Calculated properties

[DFT-HSE06] Ga2GeO5 in Pnnm, temperature: 300: HSE06 κ_ph(300 K) along the crystallographic c axis from the Peierls–Boltzmann equation = 5.41 W/(m K)
[r2SCAN+D4] Ce2PH4 in R-3m: V/N = 13 Å3/atom
[anisotropic Eliashberg theory in r2SCAN] Er2Sc3S6 in C2/m: r2SCAN superconducting critical temperature from the anisotropic Eliashberg equations = 0.4 K
[DFT-HSE06] 2H delafossite AgAlO2: theoretical smallest direct gap = 4.09 eV
[DFT-r2SCAN] B20 RuSi: magnetic moment = 0.0 μ_B/atom
[DFT-r2SCAN] CaLaHg6 in P-6m2: formation energy per atom = -0.5 eV/atom
[DFT-r2SCAN] Heusler YMgZn2: theoretical bandgap = 0.0 eV
[DFT-r2SCAN] SrCu2As2 in C2/m: ρ(300 K) for 8 nm × 8 nm wire (r2SCAN, SOC-corrected where applicable) = 59.1 uOhm cm, r2SCAN Drude scattering time τ of electrons at 300 K, including any SOC correction = 10.5 fs, phonon contribution to the resistivity at 77 K from Ziman's formula with the r2SCAN functional and any spin-orbit coupling (SOC) correction = 7.46 uOhm cm, unscreened plasma frequency (r2SCAN, spin-orbit corrected where applicable) = 3.50 eV, phonon-limited TCR at 300 K (r2SCAN, including any SOC correction) = 0.348 % per K, ratio of worst-direction to best-direction resistivity in r2SCAN, after any SOC correction = 2.95
[r2SCAN+rVV10] Y5Se5S2 in C2/m: intermediate principal plasma energy normalized to the largest = 0.52, flat-surface solar absorptance = 77 %, visible light transmittance of a film 10 nm thick = 86 %, plasmonic FOM (−Re ε/Im ε) at 633 nm = 0.00, reflectance (633 nm) = 16 %, reflectance difference between polarizations at 633 nm = 6 points
[r2SCAN+rVV10] MgZnSi2P4 in I-4, (103) surface (remark: may be polar): E_surf = 1.2 J m⁻²
[DFT-r2SCAN] MnFe5Ge3 in P-31m: B_0 = 122 GPa
[Boltzmann equation in r2SCAN] beta-NaFeO2-type ZnGeN2: wave-like tunneling fraction of the lattice thermal conductivity at 300 K from the Boltzmann transport equation with r2SCAN = 0.32 %, r2SCAN Boltzmann-transport lattice thermal conductivity anisotropy (highest/lowest direction) at 300 K = 1.07, lattice thermal conductivity along the least conductive direction at 300 K (BTE, r2SCAN) = 61.87 W/(m K), average relative linewidth ⟨Γ/ω⟩ at 300 K from the r2SCAN phonon Boltzmann equation = 0.73 %, average κ_L at 300 K (BTE, r2SCAN) = 64.03 W/(m K), r²SCAN κ_l,avg at T = 300 K and grain size d = 20 nm = 6.83 W/(m K)
[r2SCAN+rVV10] Fe5Al6(001) slab in I4/mmm: E_surf = 1.7 J m⁻²
[DFT-HSE06] BaSi6N8 in Imm2: theoretical bandgap = 4.5 eV
[DFT-r2SCAN] Gd5Y3O12 in C2: V/N = 15 Å3/atom
[DFT (LDA)] CoRu3 in P6_3/mmc: B_0 = 354 GPa
[r2SCAN+U] La2MgNiO6 in R-3, (11-20) surface, no spin: E_surf = 1.4 J m⁻²
[Meep, on r2SCAN] MgTi4Co5 in R-3m: contrast of the reticle's dense line/space pattern = 93.5 %, best focus (BF) difference between two pitches on the photomask = 13.2 nm
[r2SCAN+rVV10] NbAu3(102) slab in P4/mmm: vacuum work function = 4.9 eV
[r2SCAN+rVV10] VSe2 in P-6m2 (remark: the magnetic order is undecided): magnetic moment = 0.0 μ_B/atom
[r2SCAN+rVV10] Ba3Au2O in Cmcm: V/N = 31 Å3/atom
[DFT-r2SCAN] NbSi in Cmcm: mass density = 6.55 g/cm^3, formation energy with respect to competing phases = 40 meV per atom, atomisation energy per atom = 6.15 eV/atom, electronic DOS g(E_F) = 0.51 per eV per atom
[DFT-r2SCAN] Y2SeO6 in P212121: lattice thermal conductivity along the a axis at 300 K from the Boltzmann transport equation with r2SCAN = 4.96 W/(m K), b-axis lattice thermal conductivity at 300 K from the Boltzmann transport equation with r2SCAN = 5.13 W/(m K), r2SCAN BTE lattice thermal conductivity along c at 300 K = 5.10 W/(m K), thermal-conductivity-weighted median phonon mean free path at 300 K from r2SCAN BTE calculations = 52.5 nm, isotopically pure average lattice thermal conductivity at 300 K (r2SCAN, BTE) = 5.09 W/(m K), four-phonon contribution to the total scattering rate of heat-carrying phonons at 300 K (BTE, r2SCAN) = 2.8 %
[AMSET (on r2SCAN's bands)] SrPdTeO6 in P312: electron mobility in the photodiode = 2.6 cm²/(V s), mobility μ_p of holes in the photodiode material = 1.7 cm²/(V s)
[r2SCAN+rVV10] CrGeS3 in R-3: thermal-conductivity-weighted median phonon mean free path at 300 K from r2SCAN BTE calculations = 148.8 nm, four-phonon contribution to the total scattering rate of heat-carrying phonons at 300 K (BTE, r2SCAN) = 4.0 %
[DFT-r2SCAN] L12 FePd3 in Pm-3m: B_0 = 187 GPa [experiment: bulk modulus = 183 GPa (atomically ordered cubic (Cu3Au type), high-pressure powder neutron diffraction)]
[DFT-r2SCAN] TiRh2 in Pnma: mass density = 9.86 g/cm^3, formation energy with respect to competing phases = -3 meV per atom, atomisation energy per atom = 5.97 eV/atom, electronic DOS g(E_F) = 0.46 per eV per atom
[DFT-r2SCAN] Sr3Sc4O9 in R3: mass density = 4.45 g/cm^3, formation energy with respect to competing phases = 39 meV per atom, atomisation energy per atom = 6.47 eV/atom
[evGW0] MgZn3O4 in Pmn21: theoretical bandgap = 4.2 eV [experiment: MgZn3O4 (alloy, P63mc): band gap = 3.83 eV (film, optical absorption)]
[DFT-r2SCAN] Nb2InC MAX phase: mass density = 8.21 g/cm^3, formation energy with respect to competing phases = -48 meV per atom, atomisation energy per atom = 6.24 eV/atom, electronic DOS g(E_F) = 0.42 per eV per atom [experiment: density = 8.3 g/cm³]
[DFT-HSE06] half-Heusler HfRhSb in F-43m: formation energy per atom = -1.2 eV/atom
[r2SCANh] orthorhombic HoAlO3: high-frequency relative permittivity = 3.70, min. optical phonon freq. (Γ point) = 102 1/cm, top of the phonon spectrum at Γ with the LO–TO correction applied = 775 1/cm